Q: What does vdW-DF3-opt2 give for fluorite-type SrCl2 in Fm-3m?
A: The effective isotropic shear modulus μ is 14.9 GPa, the aggregate Young's modulus is 39.7 GPa, the Poisson's ratio (polycrystalline average) is 0.330, the second-order elastic constant C11 is 74.8 GPa, the second-order elastic constant C12 is 20.9 GPa and the second-order elastic constant C13 is 20.9 GPa.
When SrCl2 (Fm-3m) is measured, the shear modulus is 14.34 GPa (fluorite, 300 K, Hill average of single-crystal constants, pulse ultrasonic elastic constants), the Poisson's ratio is 0.313 (fluorite, 300 K, Hill average of single-crystal constants, pulse ultrasonic elastic constants), the C11 is 68 GPa (fluorite, single crystal, 300 K, ultrasonic) and the C12 is 16.4 GPa (195 K, ultrasonic pulse echo).

Q: What does BLYP give for CsCl-type TiNi?
A: The effective isotropic shear modulus μ is 21.8 GPa, the aggregate Young's modulus is 62.3 GPa, the Poisson's ratio (polycrystalline average) is 0.429, the second-order elastic constant C11 is 159 GPa, the second-order elastic constant C12 is 139 GPa and the second-order elastic constant C13 is 139 GPa.
As measured, it has a Young's modulus of 83 GPa (austenite, approximate value), a Poisson's ratio of 0.33 (austenite), a C11 of 180 GPa (B2) and a C12 of 150 GPa (B2). As measured, TiNi (phase not stated) has a shear modulus of 27 GPa (parent (austenite) phase).